Calculated properties

r2SCAN meta-GGA gives K2Sb4S7 (space group C2/c) a computed EP at the smallest direct gap of 0.00 eV.
HSE06, with r²SCAN's spin-orbit correction gives CeCa₂O₄ (space group Pbam) a computed bandgap of the photodiode absorber of 4.05 eV.
HSE06 hybrid DFT gives Dion–Jacobson Ta₂LaRbO₇ a computed E_gap of 3.86 eV. In the lab, Ta2LaRbO7 (P4/mmm) shows a band gap of 3.88 eV (powder, diffuse reflectance).
r²SCAN+rVV10 predicts that BeHgTe₂ (114) (space group I-42d) has a γ_surf of 0.53 J/m².
Boltzmann equation in r²SCAN+U predicts that CuLiK₂F₆ (space group Fm-3m) has a κC/(κP + κC) at T = 300 K (r2SCAN+U phonon BTE) of 14.95 % and a r2SCAN+U BTE mode-averaged phonon linewidth normalized by frequency at 300 K of 5.22 %.
r2SCAN meta-GGA predicts that Al₃ZnSc₄ (01-18) (space group R-3m) has a work function Φ of 3.90 eV.
HSE06 hybrid DFT predicts that Zn₄SeS₃ (space group P-43m) has a computed minimum direct band gap of 3.03 eV.
r²SCANh predicts that Cu2AlBSe4 (space group I-4) (remark: without LO-TO splitting) has an ω_max(Γ) of 555 cm⁻¹.
Boltzmann equation in r²SCAN, with Se's mass set to 32.1 gives Be₃CdSe₄ (space group R3m) (temperature: 300, mass of: Se, mass: 32.1) a directionally averaged κL at 300 K from the r2SCAN phonon BTE with one element's mass altered of 13.34 W m-1 K-1, a largest principal value of the r2SCAN BTE lattice thermal conductivity tensor at 300 K with the mass of one element artificially altered of 16.45 W m-1 K-1, a lattice thermal conductivity along the least conductive direction at 300 K (BTE, r2SCAN, one element's atomic mass modified) of 7.11 W m-1 K-1, a lattice thermal conductivity anisotropy κ_max/κ_min at 300 K with one element's mass changed (BTE, r2SCAN) of 2.31, an isotopically pure average lattice thermal conductivity at 300 K (r2SCAN, BTE, one element's mass changed) of 14.23 W m-1 K-1 and a mean relative phonon linewidth at 300 K (BTE, r2SCAN, one element's mass changed) of 1.08 %.
r²SCAN+rVV10 gives BaGa2Se4 (space group Cccm) a magnetization M of 0.00 Bohr magnetons per atom.
r2SCAN meta-GGA predicts that Nb₂Sn₃CdO₉ (space group Cm) has a computed minimum direct band gap of 2.65 eV.
r²SCAN, with independent particles predicts that YZnSi (space group P63/mmc) has a film extinction coefficient at 248 nm of 2.49 and a n_film(248 nm) of 2.06.
r2SCAN meta-GGA gives IrO₂ (space group Pa-3) a cell volume per atom of 9.7 Å^3/atom. Experimentally, IrO2 (P42/mnm) has a volume of 10.68 Å³/atom (diffraction).
r2SCAN meta-GGA predicts that Sm₂Si₂O₇ (space group P2₁/c) has an E_form of -3.47 eV per atom.
r²SCAN+U predicts that γ-WFe₂O₆ has a min. optical phonon freq. of 52 cm⁻¹.
Boltzmann equation in r²SCAN predicts that Mg3CdSe4 (space group P-43m) has a coherence fraction κC/(κP + κC) at 300 K from r2SCAN BTE calculations of 1.36 %, a κL,max/κL,min at 300 K (r2SCAN, BTE) of 1.00, a r2SCAN BTE phonon thermal conductivity κph in the direction of poorest heat conduction at 300 K of 9.35 W m-1 K-1, a r2SCAN BTE mode-averaged phonon linewidth normalized by frequency at 300 K of 0.80 % and an average lattice thermal conductivity at 300 K (r2SCAN) of 9.35 W m-1 K-1.